Calculated properties

Q: What does LDA give for half-Heusler YNiSb?
A: The mass density is 7.436 g/cm3, the mean NN distance is 2.693 Å, the unit-cell edge length a is 6.220 Å and the mean distance d_avg of the 4 nearest atoms from the Y site is 2.693 Å.
In the lab, it shows a = 6.312 Å (diffraction).

Q: What does PBE give for MnFe2CoPd8 (Pmm2, no. 25)?
A: The mass density is 10.31 g/cm3, the mean NN distance is 2.692 Å, the unit-cell edge length a is 3.855 Å, the b is 3.870 Å, the c-axis lattice parameter is 11.63 Å and the mean distance d_avg of the 12 nearest atoms from the Pd site is 2.739 Å.

Task: estimate the PBEsol result for NaScZr2O6 (P4/mmm, no. 123).
Answer: mass density 4.366 g/cm3, mean NN distance 2.173 Å, unit-cell edge length a 4.005 Å, c-axis lattice parameter 8.213 Å and mean distance d_avg of the 12 nearest atoms from the Sc site 2.666 Å

Q: What does PBEsol give for AgCrF3 (I4/mcm, no. 140) (ferromagnetic (101) planes stacked antiferromagnetically)?
A: The mass density is 5.549 g/cm3 and the mean NN distance is 2.079 Å.

Q: What does PBE+D3(BJ) give for GaSe (gallium selenide) (Fm-3m, no. 225)?
A: The mass density is 6.090 g/cm3, the mean NN distance is 2.727 Å, the unit-cell edge length a is 5.453 Å and the minimum distance from Ga to any other atom is 2.727 Å.
When GaSe (phase not stated) is measured, the density is 5 g/cm³.

Task: estimate the PBE result for rock-salt aluminum arsenide (Fm-3m, no. 225).
Answer: mass density 4.526 g/cm3, mean NN distance 2.654 Å, unit-cell edge length a 5.308 Å and mean distance d_avg of the 6 nearest atoms from the Al site 2.654 Å
In the lab, AlAs (zincblende, F-43m) shows a density of 3.74 g/cm³ (300 K).

Task: estimate the PBE result for TaNbC2 (Pmm2, no. 25).
Answer: mass density 10.66 g/cm3 and mean NN distance 2.270 Å

Q: What does r²SCAN give for rhombohedral Ba2BiTaO6?
A: The mass density is 7.988 g/cm3, the mean NN distance is 2.179 Å, the unit-cell edge length a is 6.099 Å, the c-axis lattice parameter is 14.72 Å and the mean distance d_avg of the 6 nearest atoms from the Ba site is 2.863 Å.

Q: What does PBEsol give for LaBiSc2O6 (P-3m1, no. 164)?
A: The mass density is 6.053 g/cm3, the mean NN distance is 2.122 Å, the unit-cell edge length a is 3.678 Å, the c-axis lattice parameter is 12.50 Å and the mean distance d_avg of the 2 nearest atoms from the Sc site is 2.040 Å.

Q: What does PBEsol give for rhombohedral barium titanate?
A: The mass density is 6.024 g/cm3, the mean NN distance is 2.061 Å, the unit-cell edge length a is 5.658 Å, the c-axis lattice parameter is 6.956 Å and the minimum distance from Ti to any other atom is 1.883 Å.
Experimentally, it has a = 5.654, c = 6.954 Å (diffraction). Experimentally, BaTiO3 (tetragonal, P4mm) has a density of 6000 kg/m³.

Task: estimate the PBE result for GeTiSe4 (Cmmm, no. 65).
Answer: mass density 5.080 g/cm3, mean NN distance 2.542 Å, unit-cell edge length a 8.553 Å, b 8.786 Å, c-axis lattice parameter 3.797 Å and mean distance d_avg of the 3 nearest atoms from the Se site 2.576 Å

Task: estimate the PBEsol result for Bi2RuScO6 (R3).
Answer: mass density 8.618 g/cm3, mean NN distance 2.099 Å, unit-cell edge length a 5.677 Å, c-axis lattice parameter 13.67 Å and mean distance d_avg of the 6 nearest atoms from the Sc site 2.092 Å

Q: What does PBE give for K2PbTiO4 (I-4m2, no. 119)?
A: The mass density is 5.158 g/cm3, the mean NN distance is 2.257 Å, the unit-cell edge length a is 4.895 Å, the c-axis lattice parameter is 10.68 Å and the mean distance d_avg of the 4 nearest atoms from the K site is 2.514 Å.

Q: What does r²SCAN give for NaCl-type strontium sulfide (under uniaxial strain of +3% in the [001] direction)?
A: The mass density is 3.525 g/cm3, the mean NN distance is 3.010 Å, the shortest center-to-vertex distance in the S coordination polyhedron is 3.010 Å, the maximum distance from S to its first-shell neighbors is 3.112 Å and the average Poisson strain is -0.396 %.
Measurements on unstrained SrS (Fm-3m) find a density of 3.643 g/cm³.

Q: What does PBE give for CSi3O8 (P3m1, no. 156)?
A: The mass density is 2.017 g/cm3, the mean NN distance is 1.507 Å, the unit-cell edge length a is 5.067 Å, the c-axis lattice parameter is 8.303 Å and the mean distance d_avg of the 4 nearest atoms from the C site is 1.400 Å.

Task: estimate the PBE result for CoNiSi (F-43m, no. 216).
Answer: mass density 6.273 g/cm3, mean NN distance 2.322 Å, unit-cell edge length a 5.364 Å and mean distance d_avg of the 4 nearest atoms from the Co site 2.322 Å

Q: What does PBE give for AgInSSe (I2_12_12_1, no. 24)?
A: The mass density is 5.136 g/cm3, the mean NN distance is 2.561 Å, the unit-cell edge length a is 5.991 Å, the b is 6.105 Å, the c-axis lattice parameter is 11.80 Å and the mean distance d_avg of the 4 nearest atoms from the Ag site is 2.625 Å.

Q: What does rev-vdW-DF2 give for V2Mo2Se3Te5 (P3m1)?
A: The mass density is 6.966 g/cm3, the mean NN distance is 2.636 Å, the unit-cell edge length a is 3.463 Å, the c-axis lattice parameter is 26.82 Å and the mean distance d_avg of the 6 nearest atoms from the V site is 2.605 Å.

Task: estimate the r²SCAN result for Hf3ZrO8 (P-4m2, no. 115).
Answer: mass density 9.472 g/cm3, mean NN distance 2.057 Å, unit-cell edge length a 3.571 Å, c-axis lattice parameter 10.37 Å and mean distance d_avg of the 4 nearest atoms from the Zr site 2.067 Å

Task: estimate the PBEsol result for CsAgMgSe2 (P-4m2, no. 115).
Answer: mass density 4.634 g/cm3, mean NN distance 2.882 Å, unit-cell edge length a 4.620 Å, c-axis lattice parameter 7.100 Å and mean distance d_avg of the 8 nearest atoms from the Ag site 3.219 Å

Q: What does PBE give for BaGeZr2O6 (Pmm2)?
A: The mass density is 5.435 g/cm3, the mean NN distance is 2.139 Å, the unit-cell edge length a is 4.198 Å, the b is 8.361 Å, the c-axis lattice parameter is 4.251 Å and the mean distance d_avg of the 4 nearest atoms from the Ge site is 2.209 Å.

Q: What does PBE give for CuAl2 (copper dialuminide) (I4/mmm, no. 139)?
A: The mass density is 4.407 g/cm3, the mean NN distance is 2.648 Å, the unit-cell edge length a is 2.774 Å, the c-axis lattice parameter is 11.50 Å and the mean distance d_avg of the 14 nearest atoms from the Cu site is 2.866 Å.
When CuAl2 (I4/mmm) is measured, a = 4.04 Å (θ' (tetragonal)). When CuAl2 (I4/mcm) is measured, the density is 4.35 g/cm³.

Task: estimate the PBEsol result for Ge3TiO8 (P-43m, no. 215).
Answer: mass density 5.913 g/cm3, mean NN distance 1.930 Å, unit-cell edge length a 4.800 Å and mean distance d_avg of the 8 nearest atoms from the Ge site 2.081 Å

Task: estimate the PBEsol result for In2PbP2 (Cmcm, no. 63).
Answer: mass density 6.803 g/cm3, mean NN distance 2.572 Å, unit-cell edge length a 3.251 Å, b 13.38 Å, c-axis lattice parameter 11.19 Å and mean distance d_avg of the 2 nearest atoms from the In site 2.744 Å